| compound | space group | experimental value | method | rigidity modulus [GPa] | elastic modulus (E) [GPa] |
|---|---|---|---|---|---|
| Ti2AlN | P63/mmc | shear modulus 112 GPa (ultrasonic pulse echo), Young's modulus 235 GPa (ceramic, approximate; hot pressed at 1300 C, about 96% Ti2AlN with minor Ti3Al, TiN, Ti3AlN, ultrasonic) | r2SCAN | 130 | 310 |
| As<sub>7</sub>Cd<sub>4</sub>CeLiMgSr<sub>3</sub> | R3m | - | PBEsol | 33 | 82 |
| CaPtRh2O6 | Cmmm | - | r2SCAN | 77 | 207 |
| Ra2BaCoO4(O2) | C2/c | - | r2SCAN+U | 20 | 53 |
| Al<sub>10</sub>P<sub>7</sub>Si<sub>2</sub> | I-4m2 | - | r2SCAN | 43 | 111 |
| InSe<sub>3</sub>Zr | P-3m1 | - | r2SCAN+rVV10 | 20 | 49 |
| Sc2InC | P63/mmc | - | r2SCAN | 61 | 150 |
| Ni2InP | Pmmn | - | PBEsol | 45 | 122 |
| ordered Mg<sub>0.2</sub>Cd<sub>0.8</sub>Te | I-4m2 | - | r2SCAN+rVV10 | 13 | 36 |
| Ca6FeN5 | C2 | - | r2SCAN | 35 | 90 |
| MgP<sub>4</sub> | P2<sub>1</sub>/c | - | r2SCAN | 42 | 104 |
| GeSn<sub>2</sub> | P4<sub>2</sub>/ncm | - | r2SCAN | 28 | 71 |
| O<sub>6</sub>RhSbSn | Cmmm | - | r2SCAN | 98 | 256 |
| N<sub>4</sub>ScZr<sub>3</sub> | Pm-3m | - | r2SCAN | 172 | 420 |
| BiS<sub>2</sub> | C2/m | - | r2SCAN+rVV10 | 21 | 52 |
| ordered PaSb<sub>0.5</sub>As<sub>0.5</sub> | R-3m | - | r2SCAN+rVV10 | 50 | 129 |
| Rh3Cu2Al5 | R-3m | - | r2SCAN | 60 | 161 |
| O<sub>12</sub>W<sub>3</sub>Y<sub>2</sub> | C2/c | - | r2SCAN | 39 | 101 |
| Ga<sub>2</sub>LiNaTe<sub>4</sub> | I-4 | - | r2SCAN+rVV10 | 9 | 24 |
| K<sub>2</sub>P<sub>2</sub>Pd | Cmcm | - | r2SCAN+rVV10 | 15 | 38 |
| GaGeO<sub>6</sub>Sb | P4<sub>2</sub>nm | - | r2SCAN | 124 | 315 |
| Fe2Co | Cmcm | - | r2SCAN | 107 | 271 |
| IrO<sub>6</sub>Sc<sub>3</sub> | R-3 | - | r2SCAN+rVV10 | 63 | 172 |
| NaO<sub>3</sub>Te | R3 | - | r2SCAN | 49 | 124 |
| O<sub>4</sub>SnTi | Pbca | - | r2SCAN | 90 | 235 |
| Ag<sub>3</sub>AuLa<sub>4</sub>Te<sub>8</sub> | P1 | - | r2SCAN | 20 | 52 |
| Ga3N2O2F11 | C2/c | - | r2SCAN+rVV10 | 28 | 67 |
| Dy<sub>5</sub>SSe<sub>6</sub> | C2/m | - | r2SCAN+rVV10 | 38 | 98 |
| SZn | Pnma | SZn (phase not stated): Young's modulus 74 GPa (CVD); SZn (sphalerite, F-43m): shear modulus 31.5 GPa (298 K) | r2SCAN+D4 | 23 | 57 |
| BiTe<sub>6</sub>Tl<sub>9</sub> | I4/m | - | r2SCAN+rVV10 | 16 | 41 |
| MoTc2 | P-3m1 | - | r2SCAN+rVV10 | 120 | 318 |
| Si<sub>2</sub>Te<sub>3</sub> | P-31m | - | r2SCAN+D4 | 14 | 37 |